First-principles data

ZnSiN2 [P3m1], neutral Cu interstitial, 36-atom cell by PBEsol => calculated width of the largest electronic gap close to E_F 0.707 eV, calculated occupied-unoccupied gap 0.145 eV
hexagonal NaBaP [P-62m], (10-10) surface, film thickness 6.8 Å by r2SCAN+D3(BJ)-ATM => EA 1.77 eV
face-centered cubic nickel, (001) surface, film thickness 13.9 Å by PBEsol => mean nearest-neighbour (NN) spacing 2.426 Å, distance between the top and bottom atomic planes of the slab 12.02 Å, shortest interatomic contact 2.405 Å
MnP-type nickel monosilicide, (100) surface, film thickness 7.8 Å by vdW-DF-C09 (remark: doubtful: it includes the strain energy of another functional's geometry) => surface formation energy 2.69 J/m²
B1 sodium fluoride by PBEsol => volume per atom 12.7 Å³ per atom; vs lab value: volume 12.49 Å³/atom (341 K, diffraction)
trigonal InGaAlAs3 [P3m1] by LDA => calculated occupied-unoccupied gap 0.057 eV
orthorhombic TlGaTeSe [Ama2], As replacing Se (AsSe) (site 2 of 2), substitution level 1/8 by PBEsol => calculated occupied-unoccupied gap 0.000 eV
Cd3ZnSSe3 [Cm], (010) surface, 4.2 Å film by PET-OMat-S (machine-learned potential) => surface formation energy 0.19 J/m²